With vdW-DF-cx, we obtain for BN (F-43m) a volume of 6.0 Å^3/atom. In the lab, it shows a volume of 5.91 Å³/atom (diffraction).

With MACE-MPA-0 (machine-learned potential), we obtain for YHF (F-43m) (pressure: 4 GPa) (remark: without LO-TO splitting) a maximum zone-center phonon frequency (no LO-TO splitting) of 894 cm^-1.

Calculations on an atomically thin sheet of B2PN (uniaxial strain εxx = +1.6%, x ∥ shortest lattice vector) with HSE06 yield a calculated lowest direct band-gap energy E_dir of 3.045 eV.

Calculations on AlGa3In4N8 (P3m1) with MACE-MPA-0 (machine-learned potential) yield a volume of 13.8 Å^3/atom.

With GFN1-xTB (tight binding), we obtain for GeSn (Fm-3m) a K0 of 95 GPa.

With r2SCAN+rVV10, we obtain for Bi2Al2Pb3BaO12 (I4mm) a formation energy per atom of -1.83 eV/atom.

Calculations on cubic cesium tin bromide with LDA yield a polycrystalline longitudinal sound velocity of 3.129 km/s, a transverse acoustic velocity vT in polycrystalline form of 1.511 km/s and a Debye characteristic temperature from elastic data of 152.9 K.

With HSE06, we obtain for CuAu-ordered GaAlAs2 (P-4m2) (under biaxial strain of -1.5% in the (110) plane) a calculated lowest direct band-gap energy E_dir of 1.739 eV.

With PET-MAD-S 1.6 (machine-learned potential), we obtain for beryllium fluoride (Fm-3m) a volume of 7.7 Å^3/atom. Experimentally, BeF2 (P6222) has a volume of 12.43 Å³/atom (diffraction).

With GGA-PBE, we obtain for MgZnP2C2 (Pmm2) (remark: doubtful) a mean density of states in a window of roughly ±0.2 eV centred on EF of 0.239 states/eV per atom.

Calculations on YGdAs2 (R-3m) with GGA-PBE yield a formation energy per atom of -1.55 eV/atom.

Calculations on Sc3Ti2N3O4 (I-4m2) with SevenNet-l3i5 (machine-learned potential) yield a formation energy per atom of -2.20 eV/atom.

Calculations on NbTaY2O8 (C2) (-0.75% strain applied along the [001] axis) with r²SCAN yield a hole effective mass mh* harmonically averaged over directions of 1.876 m_e.

With LDA, we obtain for potassium fluoride (Fm-3m) (under biaxial strain of +2.4% in the (001) plane) a softest optical mode frequency at q = 0 (negative if unstable) of 174.4 cm^-1.

With LDA, we obtain for CoSiC (F-43m) a volume of 10.0 Å^3/atom.

With PW91, we obtain for wurtzite cadmium selenide (P63mc) (under biaxial strain of +0.8% in the (0001) plane) an elastic strain energy of 0.905 meV atom⁻¹ and an average in-plane stress (tensile positive) of 0.603 GPa.

Calculations on V2MnCsO7 (P2/c) with PBE+U yield a formation energy per atom of -2.28 eV/atom.

Calculations on Zn2As2O7 (C2/m) with GGA-PBE yield a minimum first-shell coordination distance d_min of As of 1.709 angstrom and a longest As bond length in the first coordination shell of 1.746 angstrom.

Calculations on Pd4GeSi3 (Pm) with SevenNet-l3i5 (machine-learned potential) (remark: without LO-TO splitting) yield a maximum zone-center phonon frequency (no LO-TO splitting) of 329 cm^-1.

Calculations on ScAl3C3 (P63/mmc) (+1.5% biaxial strain in the (0001) plane) with PET-OMAD-S (machine-learned potential) (remark: without LO-TO splitting) yield a maximum zone-center phonon frequency (no LO-TO splitting) of 786 cm^-1.

Calculations on manganese(II) bromide (C2/m) (under biaxial strain of +1.6% in the (001) plane) with HSEsol yield a total magnetic moment per atom of 0.00 μ_B/atom.

Calculations on rocksalt vanadium carbide (Fm-3m) (under biaxial strain of -2% in the (001) plane) with GGA-PBEsol yield a mean density of states in a window of roughly ±0.2 eV centred on EF of 0.519 states/eV per atom, a mean Fermi velocity ⟨vF⟩ of 4.993 10⁵ m/s, an elastic strain energy of 18.88 meV atom⁻¹ and an average in-plane stress (tensile positive) of -17.95 GPa.

With GGA-PBE, we obtain for Al4SbAs3 (P-43m) (ε_biax = +1.5% in the (001) plane, all other strains zero) a softest optical mode frequency at q = 0 (negative if unstable) of 85.62 cm^-1.

Calculations on Si4C3Ge (P63mc) (uniaxial [0001] strain of -4.5%, laterally clamped) with PET-OMat-S (machine-learned potential) yield an elastic strain energy of 34.20 meV atom⁻¹ and a uniaxial stress σ (positive in tension) of -19.63 GPa.